Simulation summary

With HSE06, we obtain for HfCr6P4 in P-6m2, #187 (remark: without LO-TO splitting) a highest optical phonon frequency at Γ of 473 1/cm.

With r2SCAN, we obtain for NaLi3Ta4O12 in Im-3, #204 an E_form of -3.0 eV atom⁻¹.

Calculations on AuIn3P2Te2 in P-4m2, #115 with vdW-DF3-opt1 yield a computed VBM–CBM gap of 0.0 eV.

Calculations on γ′-Co4N with PBEsol yield an electronic DOS in a window of about ±0.2 eV centered on the Fermi energy of 1.329 states/eV per atom, a degree of spin polarisation around EF of -79.61 % and a largest single-site spin moment (m_max) of 1.914 μ_B. Experiment gives Co4N (Pm-3m) an ordered moment of 1.48 μB (film, for Co, 300 K, XMCD).

Calculations on SnTeS4 in P-1 with HSE06+D3 yield an atomic volume of 24 Å³ per atom.

Calculations on SrTiAs2O8 in C2/c with SevenNet-0+D3(BJ) (machine-learned potential) yield a Hill shear modulus of 37.59 GPa, an aggregate Young's modulus Y (VRH) of 93.52 GPa, a polycrystalline Poisson's ratio ν (Hill average) of 0.244, an aggregate compressional wave velocity VP of 5.209 km/s, a transverse wave speed cT in a polycrystalline solid of 3.031 km/s and an elastic Debye temperature θD of 415.6 K.

With SevenNet-0 (machine-learned potential), we obtain for CaLa2Se3 in P-3m1, #164 a compression modulus of 59 GPa.

With PBEsol, we obtain for LuOH in F-43m a static k value of 16.

Calculations on ZrScZn4 in P6_3mc, #186 with r2SCAN+SOC yield an E_form of -0.3 eV atom⁻¹.

Calculations on Ag2HgSnS2Se2 in Cm, #8 with r2SCAN (remark: doubtful) yield a median ħω of optical transitions of 3.210 eV.

Calculations on PtRhCo8 in P4/m, #83 (+2% (001) biaxial strain) with PBEsol yield an electronic DOS in a window of about ±0.2 eV centered on the Fermi energy of 1.215 states/eV per atom, a degree of spin polarisation around EF of -64.51 %, a largest single-site spin moment (m_max) of 1.703 μ_B and an average in-plane stress (σxx + σyy)/2 (tensile > 0) of 4.690 GPa.

With r2SCAN, we obtain for α-Zn2V2O7 in C2/c (on the lattice of Ni2V2O7) (remark: doubtful) an electron band mass of 2.59 m₀.

With PBEsol+D3(BJ), we obtain for H4SnNCl3 in R3, #146 (with the lattice vectors of H4SnNBr3) a computed VBM–CBM gap of 2.1 eV.

With M08-SO, we obtain for SbICl6 in P-42_1m, #113 a computed direct band gap of 4.036 eV.

With PET-OMat-S (machine-learned potential), we obtain for Pb3Au2Zn2P4 in P-3m1, #164 (+3.6% shear deformation between [11-20] and [0001]) an E_strained − E_unstrained of 2.275 meV per atom and a τ of 0.896 GPa.

Calculations on SrZnOTe in P6_3mc, #186 with WC (remark: doubtful: it includes the strain energy of another functional's geometry) yield an E_form of -1.6 eV atom⁻¹.

With PBEsol, we obtain for GaSnBi2 in Fm-3m, #225 (remark: without LO-TO splitting) a highest optical phonon frequency at Γ of 90 1/cm.

With LDA (VWN), we obtain for Pd7Cu in I4/mmm, #139 (with the lattice vectors of Ag7Cu) an electronic DOS in a window of about ±0.2 eV centered on the Fermi energy of 1.806 states/eV per atom.

With r2SCAN, we obtain for Ni10AlGaAs2 in I4/mmm a unit-cell parameter a of 5.123 Å, a cell length c of 12.67 Å, a crystal density of 8.325 g/cm³ and a mean nearest-neighbour distance of 2.371 Å.

Calculations on Ru4RhNi in P3m1, #156 (at 7.5 gigapascals) with r2SCAN yield a unit-cell parameter a of 2.662 Å, a cell length c of 12.53 Å, a crystal density of 12.22 g/cm³, a mean nearest-neighbour distance of 2.566 Å, a shortest bond length from Rh to its first coordination sphere of 2.627 Å and a first-shell Rh bond distance (max.) of 2.675 Å.

With HSE06, we obtain for Cs2TlCl5 in I4mm, #107 (uniaxial strain ∥ [110]: -1.5%) a computed direct band gap of 3.697 eV, a direction-averaged hole mass mh (harmonic mean) of 2.873 m₀, an E_strained − E_unstrained of 0.089 meV per atom and a uniaxial stress (tension positive) of -0.072 GPa.

With rev-vdW-DF2, we obtain for InPS2Se2 in P1, #1 (remark: doubtful) a direction-averaged hole mass mh (harmonic mean) of 0.754 m₀.

Calculations on Fe3Rh4Si in I4/mmm, #139 with PET-OMat-S (machine-learned potential) yield a compression modulus of 194 GPa.

Calculations on CrCo4 in I4/m, #87 with PBEsol (remark: doubtful) yield a computed VBM–CBM gap of 0.0 eV.

Calculations on LuTa3O9 in Pnma, #62 with r2SCAN yield a lowest optical phonon frequency at Γ (imaginary shown as negative) of 41.54 1/cm, an average high-frequency dielectric constant of 5.120 and an isotropically averaged refractive index n(λ → ∞) of 2.263.

With PET-OMat-S (machine-learned potential), we obtain for Sr2CuZn2Sb3 in P6_3/mmc, #194 (at 0.5 gigapascals) an atomic volume of 27 Å³ per atom.

With SevenNet-0 (machine-learned potential), we obtain for CaIn5O8 in F-43m, #216 (at 15 gigapascals) an atomic volume of 13 Å³ per atom.

With HSE06, we obtain for HfTi3CN2 in P1, #1 an atomic volume of 12 Å³ per atom.

Calculations on Mg2HfAl in P4/mmm, #123 with HSEsol yield a computed VBM–CBM gap of 0.0 eV.

Calculations on NbRu2Pt in P4/mmm with SCAN+rVV10 yield an electronic DOS in a window of about ±0.2 eV centered on the Fermi energy of 0.697 states/eV per atom and an average electron speed at the Fermi level of 4.835 10⁵ m/s.

Calculations on NaBaCdAs in P4/nmm with HSE06 yield an electronic DOS in a window of about ±0.2 eV centered on the Fermi energy of 0.437 states/eV per atom.

With BEEF-vdW, we obtain for TiPt7 in I4/mmm, #139 an electronic DOS in a window of about ±0.2 eV centered on the Fermi energy of 0.968 states/eV per atom.